We ran r2SCAN+rVV10 on SnCdAg2Se3S in Cm and found that its atomic volume is 26.6 Å³/atom. When TlBrF in Pm is calculated with r2SCAN meta-GGA, the density is 6.53 g/cm^3, the energy relative to competing phases is 27 meV atom⁻¹ and the cohesive energy of the solid is 2.79 eV per atom. When Cu2GeTeS2 in Imm2 is calculated with Meep, on r2SCAN with the gap of HSE06, the polarization extinction ratio (PER) of the wire grid at 365 nm is 16.6 dB and the TM transmittance of the wire-grid polarizer at 365 nm is 73 %. When alpha-PbO2-type SnO2 is calculated with r2SCAN meta-GGA, the atomic volume is 11.9 Å³/atom. In the lab, SnO2 (P42/mnm) shows a volume of 11.91 Å³/atom (diffraction).